Computed values

strontium nickel vanadium oxide SrNi2V2O8 (#110) by r²SCAN+U => volume 11.9 Å^3/atom; vs lab value: volume 11.84 Å³/atom (diffraction)
intermetallic BaPd2PtIn4 (#166) by r2SCAN => unscreened intraband plasma energy 4.84 eV, minimum unscreened plasma energy over polarizations 2.58 eV, lowest bulk plasmon energy 10.86 eV, plasmonic quality factor −ε_1/ε_2 at 633 nm 0.82, absorptance averaged over the solar spectrum in the opaque limit 38 %, luminous transmittance T_lum for a 10 nm thin film 45 %
Ac3Ta2O2N5 (I4/mmm) by r2SCAN => convex hull distance ΔE_hull 0.0 meV/atom, crystal binding energy relative to isolated atoms 6.80 eV atom⁻¹, density ρ 10.56 g/cc, spin-orbit-corrected formation energy per atom -2.119 eV atom⁻¹
Sc4PdAgGa2 (R-3m) by r2SCAN => Re(ε) at 633 nm 2.7, dielectric loss factor ε″ at 633 nm wavelength 12
lanthanum nickel germanide LaNi2Ge3 (#139) by r2SCAN => nearest-neighbour Ni–Ge distance 2.37 Å, nearest-neighbour La–Ge distance 3.15 Å
intermetallic Ba2PdAg3 (#69) by r2SCAN => ⟨q_Bader⟩(Ba) 1.29 e, ⟨q_Bader⟩(Pd) -0.89 e, ⟨q_Bader⟩(Ag) -0.56 e
strontium lead selenide Sr4PbSe5 (#87) by r²SCAN shifted to the HSE06 gap + SOC => zero-frequency electronic refractive index 2.51, ion-clamped dielectric constant 6.30, 589 nm refractive index 3.10, long-wavelength refractive-index anisotropy 0.226, Δn(589 nm) 1.209, energy at which direct absorption first reaches 1 per micrometre 2.26 eV
lanthanum yttrium bismuth arsenide LaYBiAs (#160) by r²SCAN+rVV10 => highest-frequency As NQR line 4.08 MHz